Compound; Symmetry; System; Functional; Remark; Energy of formation [eV/atom]; measured
NaB15; Imma, No. 74; -; r2SCAN+D3; -; -0.08; -
strontiofluorite (SrF2); -; -; HSEsol; -; -4.12; formation enthalpy = -290.9 kcal/mol, or -4.205 eV/atom (CaF2 type, 298 K)
galenobismutite (PbBi2S4); -; -; HSE06, corrected for spin-orbit coupling; it relaxed far from the starting structure; -0.28; -
K2CuGa3Se6; C2/c, No. 15; -; r2SCAN0; -; -1.05; -
cattierite (CoS2); -; -; HSE06+D3; -; -0.60; formation enthalpy = -153.2 kJ/mol, or -0.5293 eV/atom (298 K)
B33 HfPt; Cmcm, No. 63; -; BEEF-vdW; -; -1.07; formation enthalpy = -226 kJ/mol (experimental value quoted from Gachon et al.)
AlB2-type TiB2; P6/mmm; -; BLYP; -; -0.96; formation enthalpy = -293.3 kJ/mol, or -1.013 eV/atom
LiBH4; Pnma; -; revPBE+D3; -; -0.32; formation enthalpy = -45.6 kcal/mol, or -0.33 eV/atom (298 K)
CdI2-type TiCl2; -; -; HSE06+D3; it relaxed far from the starting structure; -1.84; formation enthalpy = -513.8 kJ/mol (298 K)
Magnéli phase Ti4O7; -; -; HSE06; -; -3.14; formation enthalpy = -3404.5 kJ/mol, or -3.2078 eV/atom (single crystal, 298.15 K, 3rd law equilibria)
Li2BeF4; R-3; -; MACE-MPA-0 (a learned potential that was trained on PBE), at its own relaxed structure and not DFT's; -; -3.11; formation enthalpy = -2274 kJ/mol (298 K)
Hf2InC MAX phase; P63/mmc, No. 194; -; PBE0; -; -0.81; -
SrIn2As2; P63/mmc, No. 194; -; HSEsol; -; -0.75; -
yellow-phase CsSnI3; Pnma; -; vdW-DF-cx; -; -0.97; -
alpha-quartz GeO2; P3121; -; BEEF-vdW; -; -1.59; formation enthalpy = -132.6 kcal/mol (hexagonal)
ulexite (NaCaB5O6(OH)6·5H2O); -; -; HSEsol; -; -1.77; -
colquiriite LiCaAlF6; -; -; r²SCAN; -; -3.88; -
beta-PbO2; P42/mnm, No. 136; -; rev-vdW-DF2; -; -0.91; formation enthalpy = -277 kJ/mol, or -0.957 eV/atom (rutile, 298 K)
CeCoIn5; P4/mmm, No. 123; -; PBE0; -; -0.35; -
szomolnokite (FeSO4·H2O); C2/c, No. 15; -; BEEF-vdW; -; -1.16; formation enthalpy = -297.3 kcal/mol for FeSO4(H2O) (szomolnokite)
sigma-Ta2Al; P42/mnm, No. 136; -; vdW-DF-cx; -; -0.23; formation enthalpy = -34.2 kJ/mol (298 K, Knudsen effusion mass spectrometry)
ilmenite NiTiO3; -; -; PBE+D3; D3 may have made this false; -2.10; formation enthalpy = -287.35 kcal/mol (298 K)
Na3Sn2ClF6; R-3c; -; PBE; -; -2.38; -
In6S7; P21/m, No. 11; -; revPBE+D3; -; -0.60; -
K3Cu3Th2S7; Cmcm; -; r2SCAN0; -; -1.65; -
CaI2; P-3m1, No. 164; -; BLYP; it relaxed far from the starting structure; -1.75; formation enthalpy = -533.5 kJ/mol (single crystal, 298 K)
tetragonal Heusler Rh2FeSn; -; on the r2SCAN structure; RPA; from white Sn; -0.45; -
zircon-type BiVO4; -; -; r2SCAN, corrected for spin-orbit coupling; -; -2.02; -
PdSn2; I41/acd, No. 142; -; BEEF-vdW, with its ensemble's spread; -; -0.34; formation enthalpy = -150 kJ/mol (at 300 K, by direct drop calorimetry)
TaCl4; C2/m, No. 12; -; vdW-DF2; -; -1.58; formation enthalpy = -705 kJ/mol (monoclinic, 298 K)
ZrSiS; P4/nmm, No. 129; -; revPBE; -; -1.16; -
Sr(N3)2; Fddd, No. 70; -; RPBE; -; -0.03; formation enthalpy = 8.8 kJ/mol (298 K)